At the PET-OMat-S (machine-learned potential) level, trigonal Te(10-11) surface (19.2 Å thick layer) shows a surface energy of 0.2 J/m2.
According to DFT-PBEsol, In2Ga3As2N3 in C2 has a mean distance from As to its 4 nearest neighbours of 2.461 Å and a mean distance from N to its 4 nearest neighbours of 2.090 Å.
According to DFT (r2SCAN), PbSi11 in P3m1 has a density of states within about 0.4 eV of the Fermi level of 0.084 states/eV per atom.
At the DFT (LDA) level, a film, in (101) orientation, of GeO2 (thickness ≈ 7 Å, Se substituted for the outermost O) shows a mean distance to the nearest neighbour of 1.969 Å, a height between the outermost atoms of 7.829 Å and a distance from a replaced site to the nearest atom of the rest of the film of 2.340 Å.
According to DFT-PBEsol, a neutral Zr vacancy in ZrTiN2 in P4/mmm (+1.5% biaxial strain in the (001) plane, 32-atom supercell) has a mean outward shift of the defect site's first shell of neighbours of 0.013 Å and a largest shift of a host atom of 0.131 Å.
According to DFT (r2SCAN), a neutral Si vacancy in ScInSi2O7 in C2 (33-atom cell, μi = μi(pure element)) has a defect formation energy of 15.7 eV.
According to DFT-PBE, rutile RuO2(100) surface (8.9 Å thick layer) has a work function of 5.7 eV. In experiments on RuO2 (P42/mnm), the work function is 5 eV.
According to TPSS, rock-salt MgTe(001) surface (9.0 Å thick layer) (remark: doubtful: it includes the strain energy of another functional's geometry) has a surface energy of 0.3 J/m2.
At the DFT-PBEsol level, MnCoNi(11-20) surface in P3m1 (3.6 Å thick layer) shows a work function of 4.3 eV.
According to DFT (r2SCAN), Ta4MoWC2N4 in Cm has a density of 13.20 g/cm³, a mean distance to the nearest neighbour of 2.076 Å, a lattice constant a of 10.35 Å, a lattice constant b of 5.779 Å, a lattice constant c of 5.247 Å and a β of the conventional cell of 119.7 °.
At the DFT-PBE level, Ge substituting for Sb in Al4As3Sb in Amm2 (16.7% Ge doping) shows a computed widest gap near the Fermi level of 0.571 eV and a computed gap between filled and empty levels of 0.000 eV.
At the DFT (r2SCAN) level, IrCo2Ni(110) surface in Pmmm (4.2 Å thick layer) (remark: not the ground state) shows a work function of 5.1 eV.
At the PBE+D3 level, Hg substituting for Ga in GaAl in R-3m (substitution level 1/25) (remark: doubtful: it includes the strain energy of another functional's geometry) shows a substitution energy of 0.3 eV.
At the PET-MAD-S 1.6 (machine-learned potential) level, Ba2N in R-3m shows a volume of 34 Å³/atom. Measurements on it find a volume of 35.03 Å³/atom (293 K, diffraction).
At the DFT (r2SCAN) level, HfTaNbC3(110) surface in I4mm (9.0 Å thick layer) shows a surface energy of 1.6 J/m2.
According to PET-OMAD-S (machine-learned potential), MgCd2Hg3S6 in Cm has a volume of 25 Å³/atom.
At the DFT (r2SCAN) level, a neutral S antisite on the W site (site 1 of 2) in SnW2MoS8 in P3m1 (36-atom cell, μi = μi(pure element)) (remark: doubtful: it includes the strain energy of another functional's geometry) shows a defect formation energy of 5.6 eV.
At the DFT-PBE level, TaNbC2 in P-3m1 shows a density of states within about 0.4 eV of the Fermi level of 0.428 states/eV per atom.
According to DFT-PBE, Zn15P2S13 in Cm (middle pair) has a lattice constant a of 6.663 Å, a lattice constant b of 11.54 Å, a lattice constant c of 15.92 Å and a shortest distance between the two P atoms of 6.312 Å.
At the DFT-PBE level, a (101) film of BaZn2As2 (about 12 Å thick (on the ordered crystal's own axes)) shows an ionization energy of 4.4 eV.
At the DFT-PBEsol level, Zr2CN in P4/mmm shows a density of states within about 0.4 eV of the Fermi level of 0.255 states/eV per atom and an energy of mixing from ZrN and ZrC in the Fm-3m structure of -44.63 meV/atom.
According to DFT-PBEsol, the (11-20) surface of Si3GeSn2 in P3m1 (8.3 Å film, hydrogen-capped) has a surface energy relative to the bulk and H2 molecules of 0.239 J/m².
At the DFT (r2SCAN) level, Sn substituting for Al in wurtzite AlN in P6_3mc (substitution level 1/24) shows a lattice constant a of 3.123 Å, a lattice constant c of 5.034 Å, a mean distance from the doped site to its 4 nearest neighbours of 2.158 Å and a change in volume per atom of 2.376 %.
At the DFT-PBE level, CaV2O6(110) surface in C2/m (10.4 Å thick layer) shows an ionization energy of 7.3 eV.